Calculated properties

With PBEsol, we obtain for a (111) film of Zr3Al (about 8 Å thick, with Mg for the outermost Al) a D(E) averaged from about 0.2 eV below to about 0.2 eV above E_F of 1.567 states/eV per atom. Calculations on Al2 B1 Ga3 P6 (Cm) with PBE0@PBE yield a theoretical energy band gap of 2.56 eV. With HSE03, we obtain for a two-dimensional crystal of rhombohedral graphite (C) (1L nanosheet) a theoretical energy band gap of 0.00 eV. As measured, C (graphene) has a band gap of 0.5 eV (monolayer, film, epitaxial layer periodically bonded to SiC substrate, grown at 1360 C; not free-standing graphene, angle-resolved photoemission). Calculations on Sn substituting for P (Sn_P) in As1 In2 P1 (R-3m) (on 1 of 7 sublattice sites) with PBE yield a D(E) averaged from about 0.4 eV below to about 0.4 eV above E_F of 0.460 states/eV per atom. With revTPSS, we obtain for Cr substituting for V in V2CP MAX phase (P63/mmc) (25% Cr) a D(E) averaged from about 0.4 eV below to about 0.4 eV above E_F of 0.641 states/eV per atom. With PBE, we obtain for an orthorhombic IrSi(100) slab (16.7 Å thin film) a D(E) averaged from about 0.2 eV below to about 0.2 eV above E_F of 0.545 states/eV per atom. With HSE06@PBE, we obtain for a two-dimensional crystal of Ga1 In1 S2 (R3m) (number of layers: 2) a theoretical energy band gap of 2.25 eV. With r2SCAN, we obtain for Ge4 Si3 Sn1 (P-43m) an average volume per atom of 23.0 A^3/atom. With PBE, we obtain for a neutral Si monovacancy (V_Si) (site 2 of 5) in C1 Si7 (Amm2) (supercell of 32 atoms) a mean outward NN displacement Δr around the defect of -0.500 Å and a maximum host-atom displacement of 1.698 Å. With optB86b-vdW, we obtain for a (001)-oriented film of Cu1 Zr2 (thickness ~11 Å, Hf replacing the outermost Zr atoms) a magnetic moment of 0.32 Bohr magnetons per atom. Calculations on Co3 Ni1 Si8 (Pm-3m) with r2SCAN (remark: doubtful) yield a D(E) averaged from about 0.4 eV below to about 0.4 eV above E_F of 0.272 states/eV per atom. Calculations on Al1 As1 Ga2 In1 P3 (Pm) with PET-OMat-S (machine-learned potential) yield an average volume per atom of 22.9 A^3/atom. Calculations on an O4 Ti1 Zr1(100) slab (Pmma) (5.8 Å thin film) with r2SCAN yield a theoretical energy band gap of 2.65 eV. In the lab, bulk O4 Ti1 Zr1 (alloy, Pbcn) shows a band gap of 3.65 eV (diffuse reflectance at room temperature). With LDA+SOC, we obtain for Nb substituting for Ta (Nb_Ta) in N3 Ta1 V1 W1 (P-6) (25% Nb substitution) a D(E) averaged from about 0.4 eV below to about 0.4 eV above E_F of 0.577 states/eV per atom. With LDA, we obtain for Li2CuSb (F-43m) a theoretical largest energy gap near the Fermi level of 0.476 eV and a theoretical HOMO-LUMO gap of 0.476 eV. With PBEsol, we obtain for a neutral Hf vacancy (site 1 of 2) in Hf3ZrO8 (Amm2) (24-atom cell, from the pure elements) an energy of formation of 17.21 eV. Calculations on a neutral Al monovacancy (V_Al) in Al1 B1 N2 (P-4m2) (supercell of 32 atoms) with PBE yield a total spin moment per cell of 0.999 Bohr magnetons and a max. atomic spin moment m_s of 0.163 Bohr magnetons. Calculations on the (11-20) surface of Pb2SeTe (R-3m) (8.8 Å film) with MACE-MPA-0 (machine-learned potential) yield a surface energy σ of 0.21 J/m2. Calculations on Ca1 O4 Sr1 (I422) with PET-OMAD-S (machine-learned potential) yield an average volume per atom of 12.3 A^3/atom. With LAK, we obtain for Pb2SSe (P4/nmm) a theoretical direct band gap of 1.131 eV. Measurements on PbS0.5Se0.5 (alloy, Fm-3m) find a band gap of 0.33 eV (300 K). Calculations on a neutral Fe-on-Si antisite defect (Fe_Si) in full-Heusler FeCo2Si (supercell of 32 atoms) with PBEsol yield a D(E) averaged from about 0.4 eV below to about 0.4 eV above E_F of 0.783 states/eV per atom, an electron spin polarization in an energy window around E_F of -46.17 % and a max. atomic spin moment m_s of 2.639 Bohr magnetons. Calculations on a rock salt PbTe(001) slab (Fm-3m) (16.1 Å thin film) with PBE yield an electron affinity χ of 3.71 eV. Experiment gives PbTe (cubic, Fm-3m) an electron affinity of 4.6 eV (298 K). With PBE, we obtain for a Cl1 In1(001) slab (Cmcm) (6.7 Å thin film) (remark: doubtful: it includes the strain energy of another functional's geometry) a surface energy σ of 0.12 J/m2. Calculations on a sheet of Ga2TeSe (P-3m1) (1 layer) with r2SCAN+D3(BJ) (remark: doubtful) yield an IP of 5.68 eV.